Calculated properties

Formula  Space group  System  measured  Method  Remark  Result
BaAg2S2  P-3m1  -  -  AM05  -  formation enthalpy -0.84 eV/atom
GeBi2Sb2Te7  P-3m1, no. 164  (0001) plane strained biaxially by +1.5%  -  rev-vdW-DF2  -  a 4.413 angstrom; c lattice constant 23.38 angstrom; mass density 6.855 g cm⁻³; mean nearest-neighbor separation 3.075 angstrom; shortest bond length from Sb to its first coordination sphere 3.047 angstrom; largest Sb–ligand distance in the first coordination shell 3.214 angstrom
MnP-type nickel monosilicide  Pnma, no. 62  under 1.5 GPa pressure  -  PBEsol  -  electronic DOS in a window of about ±0.2 eV centered on the Fermi energy 0.253 states/eV per atom
In2Ga3N3As2  R3m, no. 160  -  -  LDA  -  computed Eg 0.00 eV
SnSi4Ge5  Cm, no. 8  -  -  PBEsol  -  a 20.79 angstrom; b-axis lattice constant 3.992 angstrom; c lattice constant 5.650 angstrom; mass density 4.371 g cm⁻³; mean nearest-neighbor separation 2.411 angstrom; conventional unit cell angle β 105.7 deg
GaAl2As3  P3m1  -  -  PBE+D3  without LO-TO splitting  ω_max(Γ) 370 cm-1
tungsten diarsenide  C2/m, no. 12  -  a = 9.079, b = 3.318, c = 7.692 Å (on the paper's own axes)  r²SCAN  -  mass density 10.84 g cm⁻³; mean nearest-neighbor separation 2.544 angstrom; a 9.079 angstrom; b-axis lattice constant 3.351 angstrom; c lattice constant 7.715 angstrom; conventional unit cell angle β 119.4 deg
SnGeSiN4  Pm, no. 6  (001) plane strained biaxially by +2%  -  PBE  -  CBM effective mass 0.25 mₑ
Li2VNbO6  Amm2, no. 38  -  -  PBEsol  -  formation enthalpy -2.42 eV/atom
InGaAl2O6  R3, no. 146  -  -  PBEsol  -  volume 9.8 Å^3/atom
hafnium oxide  Pbcn, no. 60  -  -  r²SCAN  -  CBM effective mass 1.01 mₑ
CoAl  R-3m  -1% biaxial strain in the (0001) plane  -  PBE  -  out-of-plane strain normal to (0001) 0.462 %
Sr2ZnTeO6  C2/m, no. 12  -  band gap = 4.14 eV (powder, 298 K, diffuse reflectance)  PBEsol  -  computed Eg 1.68 eV
ScSb3Se3Te3  R3m  -  -  PET-OMat-S+D3(BJ) (machine-learned potential)  without LO-TO splitting  ω_max(Γ) 255 cm-1
BaSrRu2O6  Pmma, no. 51  ordered Pmma structure with 33% unlike-atom pairs  -  r²SCAN  -  net magnetic moment μ 0.40 μ_B/atom
GaAl3Sb4  Amm2, no. 38  -  -  PBEsol  -  lowest optical-branch frequency at the BZ center (negative for an imaginary mode) 44.16 cm-1